Computed values

Calculations on S at the O position (S_O) in monoclinic FrNbOBr4 (C2) (1 of 5 replaced) with DSH yield a calculated largest energy gap near the Fermi level of 3.842 eV and a calculated E_LUMO − E_HOMO of 3.842 eV. With PBEsol, we obtain for Ga at the Sc position (Ga_Sc) (site 2 of 2) in orthorhombic Sc2AlN3 (Pmmn) (1 of 16 replaced) a calculated largest energy gap near the Fermi level of 0.480 eV and a calculated E_LUMO − E_HOMO of 0.480 eV. Calculations on a neutral Mn antisite on the Y site in Y₂CrMnO₆ (P2₁/c) (40-atom supercell) with HSEsol (remark: not the ground state; doubtful: the result may owe much to the strain of another method's geometry) yield a calculated largest energy gap near the Fermi level of 0.479 eV and a calculated E_LUMO − E_HOMO of 0.437 eV. Calculations on Au at the Zn position (Au_Zn) in wurtzite ZnTe (1 of 18 replaced) with HSE06 yield a calculated largest energy gap near the Fermi level of 1.956 eV and a calculated E_LUMO − E_HOMO of 0.000 eV. Measurements on ZnTe (P63mc) find a band gap of 2.3 eV (nanostructure, micro-photoluminescence of single nanowires at room temperature). Calculations on Ir substituting for Nb in NbVO5 (Pnma) (1 in 4) with PBEsol0 (remark: doubtful: the run may have ended in a false, metastable or unconverged electronic or spin state) yield a calculated largest energy gap near the Fermi level of 0.945 eV and a calculated E_LUMO − E_HOMO of 0.000 eV. Calculations on boron incorporated on the zinc sublattice (site 1 of 2) in ordered Hg0.25Zn0.75S (Pmn2_1) (B doping level: 8.33%) with HSE06 yield a calculated largest energy gap near the Fermi level of 2.181 eV and a calculated E_LUMO − E_HOMO of 0.000 eV. Calculations on Cu2CdGeTe4 (I-42m) with HSEsol (remark: doubtful) yield a calculated largest energy gap near the Fermi level of 0.569 eV. Calculations on As at the Se position (As_Se) (site 1 of 2) in a sheet of ReSeTe (1 of 12 replaced) with PBEsol yield a calculated largest energy gap near the Fermi level of 0.886 eV and a calculated E_LUMO − E_HOMO of 0.000 eV. With PBEsol, we obtain for a neutral S vacancy (V_S) (site 1 of 2) in orthorhombic LiInS2 (32-atom host supercell) a calculated largest energy gap near the Fermi level of 2.206 eV and a calculated E_LUMO − E_HOMO of 2.206 eV. In experiments on undoped LiInS2 (Pna21), the band gap is 3.54 eV (single crystal). Calculations on a neutral Ba vacancy (6-fold site) in Ba4N2HBr (R-3m) (32-atom cell) with evGW@r2SCAN (remark: doubtful) yield a calculated largest energy gap near the Fermi level of 1.550 eV and a calculated E_LUMO − E_HOMO of 1.550 eV. With PBEsol0, we obtain for triclinic HfTi2O6 (P1) a calculated largest energy gap near the Fermi level of 4.752 eV and a calculated E_LUMO − E_HOMO of 4.752 eV. Calculations on Hg at the Ga position (Hg_Ga) (next to 3 As and 1 P) in orthorhombic Ga3Al3PAs5 (Pmm2) (1 of 6 replaced) with EV93 yield a calculated largest energy gap near the Fermi level of 1.116 eV and a calculated E_LUMO − E_HOMO of 0.000 eV. Calculations on orthorhombic SbAsS3 (Pnma) with TASK yield a calculated largest energy gap near the Fermi level of 1.967 eV and a calculated E_LUMO − E_HOMO of 1.967 eV. In experiments on SbAsS3 (amorphous), the optical gap is 1.93 eV (film, 298 K, indirect allowed Tauc fit, as-prepared, optical transmission). Calculations on Ge at the O position (Ge_O) (site 3 of 5) in monoclinic Y2O3 (1 of 27 replaced) with r2SCAN+D3(BJ)-ATM yield a calculated largest energy gap near the Fermi level of 1.793 eV and a calculated E_LUMO − E_HOMO of 0.736 eV. Measurements on undoped Y2O3 (Ia-3) find a band gap of 5.7 eV. With r²SCAN, we obtain for Ge at the Bi position (Ge_Bi) (site 3 of 4) in triclinic Bi4Ta2O11 (P-1) (1 of 8 replaced) (remark: doubtful) a calculated largest energy gap near the Fermi level of 1.322 eV. Calculations on a neutral Ta antisite on the Ca site (Ta_Ca) in monoclinic CaTa2O6 (C2/m) (36-atom host supercell) with r²SCAN yield a calculated largest energy gap near the Fermi level of 4.554 eV and a calculated E_LUMO − E_HOMO of 0.000 eV. Measurements on undoped CaTa2O6 (phase not stated) find a band gap of 4.0 eV.